Computed values

When BiNd2Cs3Se6 [C2/m] is calculated with r2SCAN+rVV10 shifted to the HSE06 gap, the refractive index in the long-wavelength limit is 2.46, the clamped-ion dielectric permittivity ε(∞) is 6.04, the refractive index at 589 nm is 2.66, the static electronic birefringence is 0.134, the birefringence at 589 nm is 0.197 and the constringence is 8.7.

We ran r2SCAN+rVV10 shifted to the HSE06 gap on NaRb2BAs2 [C2/m] and found that its refractive index in the long-wavelength limit is 2.25, its clamped-ion dielectric permittivity ε(∞) is 5.08, its refractive index at 589 nm is 2.59, its static electronic birefringence is 0.430, its birefringence at 589 nm is 0.739 and its lowest photon energy with direct absorption coefficient α_dir ≥ 1 μm⁻¹ is 2.57 eV.

When AuNaO [I4/mmm] is calculated with r2SCAN shifted to the HSE06 gap, the refractive index in the long-wavelength limit is 2.21, the clamped-ion dielectric permittivity ε(∞) is 4.89, the refractive index at 589 nm is 2.36, the static electronic birefringence is 0.181, the birefringence at 589 nm is 0.248 and the lowest photon energy with direct absorption coefficient α_dir ≥ 1 μm⁻¹ is 2.72 eV.

We ran r2SCAN+U shifted to the HSE06 gap on CrSrBaO4 [P21/m] and found that its refractive index in the long-wavelength limit is 1.87, its clamped-ion dielectric permittivity ε(∞) is 3.49, its refractive index at 589 nm is 1.91, its static electronic birefringence is 0.075, its birefringence at 589 nm is 0.084 and its constringence is 28.

We ran r2SCAN shifted to the HSE06 gap on Cu2HfTeSe2 [C2/m] and found that its refractive index in the long-wavelength limit is 3.19, its clamped-ion dielectric permittivity ε(∞) is 10.2, its refractive index at 589 nm is 3.58, its static electronic birefringence is 0.412, its birefringence at 589 nm is 0.295 and its lowest photon energy with direct absorption coefficient α_dir ≥ 1 μm⁻¹ is 1.11 eV.

When HgRb2Cs2Sb2 [R-3m] is calculated with r2SCAN+rVV10 shifted to the HSE06 gap, the refractive index in the long-wavelength limit is 2.40, the clamped-ion dielectric permittivity ε(∞) is 5.78, the refractive index at 589 nm is 3.20, the static electronic birefringence is 0.633, the birefringence at 589 nm is 1.396 and the lowest photon energy with direct absorption coefficient α_dir ≥ 1 μm⁻¹ is 2.03 eV.

We ran r2SCAN+U shifted to the HSE06 gap on Fe2DyBaO5 [Pmma] and found that its refractive index in the long-wavelength limit is 2.17, its clamped-ion dielectric permittivity ε(∞) is 4.70, its refractive index at 589 nm is 2.28, its static electronic birefringence is 0.060, its birefringence at 589 nm is 0.106 and its lowest photon energy with direct absorption coefficient α_dir ≥ 1 μm⁻¹ is 2.35 eV.

When KCa2AcSe4 [P2/m] is calculated with r2SCAN+rVV10 shifted to the HSE06 gap, the refractive index in the long-wavelength limit is 2.26, the clamped-ion dielectric permittivity ε(∞) is 5.09, the refractive index at 589 nm is 2.39, the static electronic birefringence is 0.059, the birefringence at 589 nm is 0.074 and the lowest photon energy with direct absorption coefficient α_dir ≥ 1 μm⁻¹ is 3.24 eV.

We ran r2SCAN+rVV10 shifted to the HSE06 gap on Ba6As2PN [P21/c] and found that its refractive index in the long-wavelength limit is 2.76, its clamped-ion dielectric permittivity ε(∞) is 7.64, its refractive index at 589 nm is 3.55, its static electronic birefringence is 0.095, its birefringence at 589 nm is 0.240 and its lowest photon energy with direct absorption coefficient α_dir ≥ 1 μm⁻¹ is 1.79 eV.

When SmScO3 [Pnma] is calculated with r2SCAN shifted to the HSE06 gap, the refractive index in the long-wavelength limit is 2.02, the clamped-ion dielectric permittivity ε(∞) is 4.08, the refractive index at 589 nm is 2.05, the static electronic birefringence is 0.050, the birefringence at 589 nm is 0.053 and the constringence is 44. As measured, SmScO3 (Pnma) has a refractive index of 2.07 (film, ellipsometry at 400 nm).

We ran r2SCAN shifted to the HSE06 gap on Ag2SrF4 [C2/m] and found that its refractive index in the long-wavelength limit is 1.59, its clamped-ion dielectric permittivity ε(∞) is 2.52, its refractive index at 589 nm is 1.61, its static electronic birefringence is 0.058, its birefringence at 589 nm is 0.069 and its constringence is 32.

When GaLaBa2S5 [P-1] is calculated with r2SCAN+rVV10 shifted to the HSE06 gap, the refractive index in the long-wavelength limit is 2.25, the clamped-ion dielectric permittivity ε(∞) is 5.05, the refractive index at 589 nm is 2.35, the static electronic birefringence is 0.050, the birefringence at 589 nm is 0.057 and the constringence is 17.

We ran r2SCAN shifted to the HSE06 gap on CaSF [I4/mmm] and found that its refractive index in the long-wavelength limit is 1.90, its clamped-ion dielectric permittivity ε(∞) is 3.61, its refractive index at 589 nm is 1.94, its static electronic birefringence is 0.166, its birefringence at 589 nm is 0.179 and its constringence is 30.

When PuAgBaSe3 [Cmcm] is calculated with r2SCAN+rVV10 shifted to the HSE06 gap, the refractive index in the long-wavelength limit is 2.57, the clamped-ion dielectric permittivity ε(∞) is 6.59, the refractive index at 589 nm is 2.95, the static electronic birefringence is 0.118, the birefringence at 589 nm is 0.408 and the lowest photon energy with direct absorption coefficient α_dir ≥ 1 μm⁻¹ is 1.89 eV.

We ran r2SCAN+U shifted to the HSE06 gap on V4P7O24 [P-1] and found that its refractive index in the long-wavelength limit is 1.85, its clamped-ion dielectric permittivity ε(∞) is 3.42, its refractive index at 589 nm is 1.36, its static electronic birefringence is 0.226, its birefringence at 589 nm is 0.514 and its lowest photon energy with direct absorption coefficient α_dir ≥ 1 μm⁻¹ is 1.52 eV.

When P5N5Br10 [P-1] is calculated with r2SCAN+rVV10 shifted to the HSE06 gap, the refractive index in the long-wavelength limit is 1.86, the clamped-ion dielectric permittivity ε(∞) is 3.47, the refractive index at 589 nm is 1.91, the static electronic birefringence is 0.111, the birefringence at 589 nm is 0.122 and the constringence is 29. Measurements on P5N5Br10 (Pnma) find a refractive index of 1.72 (single crystal, least principal value).

When Bi4PaHoSr2 [P2/m] is calculated with r2SCAN+rVV10 shifted to the HSE06 gap, the refractive index in the long-wavelength limit is 4.15, the clamped-ion dielectric permittivity ε(∞) is 17.2, the refractive index at 589 nm is 3.52, the static electronic birefringence is 0.474, the birefringence at 589 nm is 0.654 and the lowest photon energy with direct absorption coefficient α_dir ≥ 1 μm⁻¹ is 0.52 eV.

We ran r2SCAN+U shifted to the HSE06 gap on NiFe2V3(PO4)6 [P1] and found that its refractive index in the long-wavelength limit is 1.98, its clamped-ion dielectric permittivity ε(∞) is 3.91, its refractive index at 589 nm is 2.11, its static electronic birefringence is 0.031, its birefringence at 589 nm is 0.063 and its lowest photon energy with direct absorption coefficient α_dir ≥ 1 μm⁻¹ is 1.36 eV.

We ran r2SCAN shifted to the HSE06 gap+SOC on CdPbK2Cl6 [P4mm] and found that its refractive index in the long-wavelength limit is 1.81, its clamped-ion dielectric permittivity ε(∞) is 3.27, its refractive index at 589 nm is 1.88, its static electronic birefringence is 0.036, its birefringence at 589 nm is 0.068 and its constringence is 13.

We ran r2SCAN shifted to the HSE06 gap+SOC on bismuth(III) carbonate (Bi2(CO3)3) [I213] and found that its refractive index in the long-wavelength limit is 1.88, its clamped-ion dielectric permittivity ε(∞) is 3.55, its refractive index at 589 nm is 1.94, its constringence is 20, its lowest photon energy with direct absorption coefficient α_dir ≥ 1 μm⁻¹ is 4.36 eV and its calculated offset of the absorption onset above the band gap is 0.06 eV.

When GdYO4H2 [Pm] is calculated with r2SCAN shifted to the HSE06 gap, the refractive index in the long-wavelength limit is 1.85, the clamped-ion dielectric permittivity ε(∞) is 3.43, the refractive index at 589 nm is 1.88, the static electronic birefringence is 0.049, the birefringence at 589 nm is 0.051 and the constringence is 49.

We ran r2SCAN+rVV10 shifted to the HSE06 gap on Cd2RbCs2Cl7 [I4/mmm] and found that its refractive index in the long-wavelength limit is 1.72, its clamped-ion dielectric permittivity ε(∞) is 2.96, its refractive index at 589 nm is 1.75, its static electronic birefringence is 0.005, its birefringence at 589 nm is 0.006 and its constringence is 36.

We ran r2SCAN+U shifted to the HSE06 gap on AgCoS2O8 [P-1] and found that its refractive index in the long-wavelength limit is 1.98, its clamped-ion dielectric permittivity ε(∞) is 3.91, its refractive index at 589 nm is 2.37, its static electronic birefringence is 0.133, its birefringence at 589 nm is 0.460 and its lowest photon energy with direct absorption coefficient α_dir ≥ 1 μm⁻¹ is 2.14 eV.

When TiOSCl6 [P-1] is calculated with r2SCAN+U+rVV10 shifted to the HSE06 gap, the refractive index in the long-wavelength limit is 1.96, the clamped-ion dielectric permittivity ε(∞) is 3.84, the refractive index at 589 nm is 2.04, the static electronic birefringence is 0.205, the birefringence at 589 nm is 0.233 and the constringence is 15.